Task: estimate the EAM (force field) result for tetragonal Ag1 Ti1 (P4/mmm, tetragonal).
Answer: bulk modulus 113 GPa

Task: estimate the GGA-PBEsol result for tetragonal In2 O5 Pb3 Se1 (P4/mmm, tetragonal) (remark: without LO-TO splitting).
Answer: top optical phonon 665 cm⁻¹

Q: What does vdW-DF-cx give for tetragonal Co1 Fe5 Si2 (P-4m2, tetragonal)?
A: The net moment is 1.15 μB per atom.

Task: estimate the MACE-MPA-0 (machine-learned potential) result for hexagonal Al3 Pt1 Ti2 (P6_3/mmc, hexagonal).
Answer: volume 15.9 Å³ per atom

Q: What does LAK give for alpha-N (Pa-3) (started as Pa-3)?
A: The calculated smallest direct gap is 7.994 eV.
When N2 (Pa-3) is measured, the optical gap is 8.5 eV (film, 6 K, VUV absorption).

Q: What does r2SCAN meta-GGA give for tetragonal manganese monoboride (I4_1/amd, tetragonal)?
A: The lattice constant a is 2.961 Å, the lattice constant c is 15.31 Å, the density is 6.505 g/cm³ and the mean distance to the nearest neighbour is 1.993 Å.
Experimentally, MnB (Pnma) has a density of 6.32 g/cm³ (X-ray).

Q: What does r2SCAN meta-GGA give for tetragonal Hf4 N4 Nb1 (I4/m, tetragonal)?
A: The bulk modulus is 254 GPa.

Task: estimate the CHGNet 0.3.0 (machine-learned potential) result for monoclinic Al3 In1 La4 Zn4 (Pm, monoclinic) ([100] axis strained uniaxially by -1.5%).
Answer: volume 23.9 Å³ per atom

Q: What does SevenNet-l3i5 (machine-learned potential) give for triclinic As1 Bi2 Cd2 Ge2 P1 (P1, triclinic)?
A: The volume is 30.2 Å³ per atom.

Q: What does r2SCAN meta-GGA give for orthorhombic Pt1 Si1 Zr1 (Pnma, orthorhombic) ([001] axis strained uniaxially by +1%)?
A: The longest distance from Pt to its first shell of neighbours is 2.555 Å and the mean transverse strain is -0.280 %.

Q: What does RPA@r2SCAN give for rhombohedral F6 Ga1 In1 (R-3, rhombohedral)?
A: The energy of formation is -2.76 eV per atom.

Task: estimate the PET-OMat-S (machine-learned potential) result for monoclinic Nb1 Ta7 (C2/m, monoclinic).
Answer: shear modulus (Hill average) 31.15 GPa, Young's modulus (Hill average) 88.48 GPa, Poisson's ratio (Hill average) 0.420, longitudinal speed of sound in a polycrystal 3.829 km/s, transverse speed of sound in a polycrystal 1.420 km/s and elastic Debye temperature 182.2 K

Q: What does GGA-PBEsol give for monoclinic Au1 In6 Ni2 Pd1 (Pm, monoclinic)?
A: The density of states within about 0.2 eV of the Fermi level is 0.257 states/eV per atom.

Task: estimate the r2SCAN meta-GGA result for SrWF6 (R-3m).
Answer: volume 13.6 Å³ per atom

Q: What does r2SCAN meta-GGA give for rhombohedral Al1 Co4 Ga3 (R-3m, rhombohedral) (external pressure of 3 GPa)?
A: The change in volume is -1.427 %.

Task: estimate the PET-OMat-S (machine-learned potential) result for cubic As3 N1 Sc4 (Pm-3m, cubic) (remark: without LO-TO splitting).
Answer: top optical phonon 303 cm⁻¹